Simulation summary

Compound, Symmetry, System, Theory, Remark, Highest Γ-point phonon frequency [cm⁻¹], observed
LiAlTe2, R-3m, -, DFT (LDA), without LO-TO splitting, 349, -
Zn₂TeS, P4̄m2, -, DFT-PBE, without LO-TO splitting, 248, -
Ba3HfTi2O9, Cmm2, -, SevenNet-0+D3(BJ) (machine-learned potential), without LO-TO splitting, 743, -
ZnHgSSe, R3m, -, DFT-PBEsol, without LO-TO splitting, 294, -
Ga₂ScB₃N₆, Cm, -, DFT-PBEsol, without LO-TO splitting, 1059, -
galena (lead monosulfide), Fm3̄m, -, DFT (LDA), without LO-TO splitting, 58, highest zone-centre phonon 65 cm⁻¹ (at 300 K)
In₂AsP, P4̄m2, "(001) biaxial strain, ε = +2.4%", DFT (LDA), without LO-TO splitting, 297, -
dicalcium nitride hydride, P3̄m1, -, PW91, without LO-TO splitting, 760, -